Pd2In3 [P-3m1], ε_biax = -2.4% in the (0001) plane; r2SCAN; reflectivity R(λ = 589 nm) 59.17 %; index of refraction n for 589 nm light 2.606; k at 589 nm 3.539; index of refraction n for 193 nm light 1.181; k at 193 nm 1.858
RbSc5Te4Se4 [Cm], +1.2% biaxial strain in the (001) plane; HSE06; calculated bandgap 1.4 eV
LiHg2TlS4 [I-42m]; r2SCAN; Debye temperature from elastic constants 174.5 K
Sc3Ga2Al2N7 [R3m]; vdW-DF2 (remark: doubtful: it includes the strain energy of another functional's geometry); formation energy from the elements -1.1 eV per atom
Sr2La2NiW2O12 [R-3m]; PBEsol; maximum local spin moment 1.511 μ_B [experimental value: Sr2La2NiW2O12 (R-3): ordered moment 1.84 μB (for Ni, 1.7 K, neutron powder diffraction)]
Sc3InN4 [C2/c], ε_biax = -1.5% in the (001) plane; r2SCAN; me* 0.43 m_e
C10H16N2O2 [P-1], at 1 GPa; rVV10 (remark: doubtful: the cell isn't fully relaxed); calculated minimum direct band gap 3.014 eV
NiCo3Si8 [Cmmm], -1.6% biaxial strain in the (001) plane; PBEsol; DOS within ~0.4 eV of EF 0.274 states/eV per atom; strain energy 6.757 meV/atom; average in-plane stress (σxx + σyy)/2 (tensile > 0) -5.469 GPa